trigonal ordered Cd₀.₅Zn₀.₅S₀.₅Se₀.₅ (P3m1), substitutional Br impurity at the Se site (BrSe), on 1 of 9 sublattice sites by PET-OMAD-S (machine-learned potential) => substitution energy -0.01 eV
Hf2Ti5N7 (C2/m), C substituting for N (site 4 of 4), 7.14% C by DFT (r2SCAN) => lattice constant a 13.42 Å, lattice constant b 3.069 Å, lattice constant c 7.523 Å, mean distance from the doped site to its 6 nearest neighbours 2.134 Å, change in volume per atom 0.448 %
orthorhombic MoFeP (Pnma), (010)-oriented surface, 3.6 Å thick film by DFT-PBEsol (remark: doubtful) => surface energy 2.91 J/m2
InAlO3 (R32) by RPBE+D3 (remark: doubtful: it includes the strain energy of another functional's geometry) => energy of formation -2.14 eV/atom
rhombohedral ordered In₀.₅Ga₀.₅Sb₀.₅As₀.₅ (R3m), substitutional Sn impurity at the In site (SnIn), on 1 of 7 sublattice sites by DFT (LDA) (remark: doubtful) => substitution energy 0.40 eV
orthorhombic KLaC₂O₆ (Pmn2₁), (100)-oriented surface, 10.2 Å thick film by PBE+D3(BJ) => ionization energy 5.76 eV
low cristobalite (SiO₂), (001)-oriented surface, 8.8 Å thick film by PW91 => electron affinity 3.92 eV; vs experiment: SiO2 (phase not stated): electron affinity 0.9 eV
monoclinic ZnSiPAs (Cc), (010)-oriented surface, 11.6 Å thick film by AM05 => ionization energy 5.21 eV
monoclinic HfCoNiSi₂ (C2/m), (010)-oriented surface, 7.4 Å thick film by r²SCAN+rVV10 => density of states within about 0.2 eV of the Fermi level 0.837 states/eV per atom
tetragonal Zr₂CN (P4/mmm) by DFT-PBEsol => lattice constant a 3.261 Å, lattice constant c 4.609 Å, density 7.061 g/cm³, mean distance to the nearest neighbour 2.304 Å, shortest distance between two atoms 2.304 Å
Ag2NiSn (Pmn21) by DFT-PBEsol => energy of formation 0.01 eV/atom
monoclinic Pt₃S₂Se₄ (C2/m), neutral vacant Pt site (VPt) (next to 1 S and 5 Se), periodic cell with 27 atoms by r²SCAN+rVV10 (remark: doubtful: the cell, or its vacuum, may be too small for this result) => mean outward shift of the defect site's first shell of neighbours 0.118 Å, largest shift of a host atom 0.549 Å
orthorhombic InGa₂N₃ (Cmc2₁), (100)-oriented surface, 5.0 Å thick film by PBE+D3(BJ) => electron affinity 4.74 eV
rutile-type RuO₂, (001)-oriented surface, 7.7 Å thick film by DFT (LDA) => work function 4.76 eV; vs experiment: RuO2 (tetragonal, P42/mnm): work function 5.2 eV
monoclinic TiGeO₄ (P2₁/c), (001)-oriented surface, 4.9 Å thick film by hybrid DFT (HSE06) => calculated smallest direct gap 4.308 eV
epsilon-Bi₂O₃ by DFT-PBEsol => volume 17.5 Å³/atom; vs experiment: volume 17.62 Å³/atom (293 K, diffraction)
tetragonal LiMnAs (P4/nmm), (100)-oriented surface, 7.6 Å thick film by DFT-PBEsol (remark: not the ground state) => surface energy 0.88 J/m2
Ta3N5 (Cmcm), (001) surface, 10.3 Å film by PET-OMat-S (machine-learned potential) => surface energy 1.62 J/m2
hexagonal perovskite CsMgCl₃, (11-20)-oriented surface, 7.4 Å thick film by DFT-PBEsol => ionization energy 6.52 eV
Sn5Si3Ge2 (R3m) by DFT-PBEsol => density 4.957 g/cm³, mean distance to the nearest neighbour 2.559 Å, lattice constant a 4.241 Å, lattice constant c 53.10 Å, mean distance from Ge to its 4 nearest neighbours 2.537 Å, mean distance from Si to its 4 nearest neighbours 2.550 Å
rhombohedral Rb₂PtCl₃Br₃ (R3m) by DFT-PBE => bulk modulus 10 GPa
hexagonal MoNbS₄ (P-6m2), neutral vacant Mo site (VMo), biaxially strained by -1.2% in the (0001) plane, supercell of 24 atoms, pure-element chemical potentials by PET-MAD-S 1.6 (machine-learned potential) (remark: doubtful: it includes the strain energy of another functional's geometry) => defect formation energy 6.52 eV
HfSn₂S₆, two-dimensional crystal by DFT-PBEsol => lattice constant a 6.308 Å, mean distance to the nearest neighbour 2.560 Å, height between the outermost atoms 2.932 Å, mean distance from Sn to its 6 nearest neighbours 2.566 Å
Ga6P5As (P3m1), neutral O interstitial, 36-atom cell by AM05 => calculated widest gap near the Fermi level 0.847 eV, calculated gap between filled and empty levels 0.847 eV
MgFeF₄, (100)-oriented slab, thickness ≈ 10 Å, indexed as {110} in the underlying tetragonal cell, H substituted for the outermost F by DFT (r2SCAN) => net moment 0.67 μB/atom
orthorhombic ordered Sn₀.₅Ge₀.₅N (Ima2), (010)-oriented surface, 11.5 Å thick film by optB88-vdW => calculated band gap 0.70 eV
orthorhombic NiSi (Pmmn), neutral interstitial C atom (Cᵢ), periodic cell with 32 atoms by RPBE => density of states within about 0.4 eV of the Fermi level 0.313 states/eV per atom
rhombohedral Na₃AgTa₂Sb₂O₁₂ (R3) by SevenNet-0 (machine-learned potential) => transverse speed of sound in a polycrystal 3.380 km/s, elastic Debye temperature 487.7 K
orthorhombic ordered In₀.₅Ga₀.₅As (Pmn2₁), (100)-oriented surface, 6.2 Å thick film by HSEsol => ionization energy 5.44 eV
monoclinic ScVB₂ (P2₁/m) by DFT-PBEsol => calculated band gap 0.00 eV
monoclinic ordered In₀.₅Ga₁.₅O₃ (Cm), neutral vacant O site (VO) (site 4 of 6), periodic cell with 30 atoms by HSE06@PBE => calculated widest gap near the Fermi level 1.358 eV, calculated gap between filled and empty levels 1.358 eV; vs experiment: In0.5Ga1.5O3 (alloy): band gap 4.55 eV (film)
tetragonal ordered BaZr₀.₅Ti₀.₅O₃ (P4mm) by DFT-PBEsol => energy of formation -3.34 eV/atom